Calculated properties

PBEsol run on indium(I) bromide (Cmcm, No. 63) finished: calculated E_gap = 0.62 eV; vs expt.: band gap 2.13 eV (an indirect exciton gap, at 2 K, by wavelength-modulated absorption, on a single crystal)
rSCAN run on Nb4C3N (P4/mmm) finished: calculated E_gap = 0.00 eV